Crystal, Space group, Case, Functional, Remark, Result, lab value
Ge5SnN8, I-4, -, PET-OMat-S (machine-learned potential), without LO-TO splitting, highest optical phonon frequency at Γ 808 cm⁻¹, -
Fe10W2Y, Immm, -, DFT-PBE, -, largest atomic spin magnetic moment 2.480 μ_B, -
PbCs2GeI6, P4/mmm, external pressure of 3 GPa, PET-OMAD-S (machine-learned potential), -, volume 39.2 Å^3/atom, -
Be5Pt, F-43m, -, DFT-PBE, -, volume 8.9 Å^3/atom, -
TiSrO3, P4mm, -, MACE-MPA-0+D3(BJ) (machine-learned potential), without LO-TO splitting, highest optical phonon frequency at Γ 540 cm⁻¹, "TiSrO3 (cubic perovskite, Pm-3m): highest zone-centre phonon = 546 cm⁻¹ (earlier experimental reports)"
anti-NiAs-type NbN, -, -, LAK, -, volume 11.0 Å^3/atom, volume = 10.55 Å³/atom (diffraction)
WGeO4, Pnna, -0.5% biaxial strain in the (010) plane, DFT-r2SCAN, -, longest W–X distance (X = first-shell neighbor) 2.069 Å; lattice strain perpendicular to the (010) planes 0.188 %, -
hexagonal La2O3, P-3m1, -3% biaxial strain in the (0001) plane, revPBE, -, "wavenumber of the lowest-lying optical phonon at the Brillouin zone centre (negative if imaginary) 93.03 cm⁻¹; orientationally averaged electronic relative permittivity ε_r,∞ 4.699; directionally averaged long-wavelength refractive index 2.168; signed birefringence (n_ε − n_ω) -0.070", "unstrained La2O3 (P-3m1): electronic permittivity = 4 (refractive index squared), refractive index = 1.89 (at 2000 nm)"
SnPb3SeTe3, P4/mmm, -, SCAN, -, volume 32.4 Å^3/atom, -
NbTaTiC3, Pm, applied [001]–[100] shear of +4.5%, SevenNet-l3i5 (machine-learned potential), -, strain energy 15.12 meV per atom; shear stress τ 9.730 GPa, -
MgZnSi2O6, R3, -, DFT-PBE, -, effective mass of electrons 0.39 mₑ, -
rock-salt SrS, Fm-3m, at 1.5 GPa, HSE06@PBE, -, theoretical smallest direct gap 4.011 eV, "SrS (NaCl type, Fm-3m) at ambient pressure: smallest direct gap = 4.83 eV (single crystal, 2 K, direct gap at X point)"
Ag3In3N2Bi2, P4mm, -, PET-OMat-S (machine-learned potential), -, volume 21.9 Å^3/atom, -
La2Si2O7, P21/m, (001)-plane biaxial strain: +0.5%, PET-OMat-S (machine-learned potential), -, volume 15.2 Å^3/atom, unstrained La2Si2O7 (P-1): volume = 13.17 Å³/atom (diffraction)
WTeO6, P4mm, -, revTPSS, -, formation enthalpy -1.36 eV/atom, -
Zn4CdSSe4, R3m, -, PET-OMAD-S (machine-learned potential), -, formation enthalpy -0.66 eV/atom, -
ZnGe2HfO5, P3m1, -, r2SCAN+rVV10, -, theoretical band gap E_g 0.26 eV, -
Ta2FeBiO8, Cm, +1% uniaxial strain parallel to [010], PBE+U, -, magnetization M 0.42 μ_B/atom, -
Zn5CuO6, P3m1, -, DFT-PBE, -, largest atomic spin magnetic moment 0.303 μ_B, -
AuTe2I, Pmma, (001)-plane biaxial strain: -1.2%, DFT-PBE, -, "strain energy 1.696 meV per atom; average in-plane normal stress (+ tensile, − compressive) -0.693 GPa", -
CdAg2Mg, Fm-3m, -, PET-OMat-S (machine-learned potential), -, volume 19.0 Å^3/atom, volume = 18.29 Å³/atom (diffraction)
Cr2TiNa6F18, P321, -, PBE+U, -, lattice parameter a 9.316 Å; c 5.174 Å, -
HfLi8O6, R-3, +2% uniaxial strain parallel to [0001], DFT-PBE, -, "hole effective mass m_h* harmonically averaged over directions 1.562 mₑ; strain energy 1.560 meV per atom; σ (uniaxial, tension positive) 3.049 GPa", -
Ca2AsCl, P3m1, +3% biaxial strain in the (0001) plane, PET-MAD-S 1.6 (machine-learned potential), -, "strain energy 10.77 meV per atom; average in-plane normal stress (+ tensile, − compressive) 1.831 GPa", -
Al5BSb6, P3m1, -, MACE-MPA-0 (machine-learned potential), -, modulus of rigidity (Hill average) 24.87 GPa; Young's modulus (Voigt–Reuss–Hill average) 65.21 GPa; elastic stiffness constant C11 89.90 GPa; elastic stiffness constant C12 42.43 GPa; elastic stiffness constant C13 36.43 GPa; elastic stiffness constant C33 108.0 GPa, -
MnTiSr2O6, Fm-3m, applied [001]–[110] shear of +5.4%, DFT-PBE, -, magnetization M 0.30 μ_B/atom, -
Co3B, P-3m1, -, PET-OMat-S (machine-learned potential), -, wavenumber of the lowest-lying optical phonon at the Brillouin zone centre (negative if imaginary) 132.3 cm⁻¹, -
matlockite-type SrFCl, P4/nmm, -, DFT-PBEsol, -, effective mass of electrons 0.54 mₑ, -
La2K2Si3O10, I4/mmm, -, DFT-r2SCAN, -, hole effective mass m_h* harmonically averaged over directions 1.327 mₑ, -
Ni, Fm-3m, -, r2SCAN+rVV10, -, magnetization M 0.72 μ_B/atom, "saturation moment per atom = 0.606 μB (fcc, 0 K)"
Ni2PtFe9, P4/mmm, external pressure of 5 GPa, DFT-PBEsol, -, change in cell volume -3.195 %, -
AuBi3, Fm-3m, -, DFT-PBEsol, -, lattice parameter a 7.542 Å; mass per unit volume 12.76 g/cm³; avg. NN distance r_NN 3.266 Å; smallest separation between any gold atom and another atom 3.266 Å, -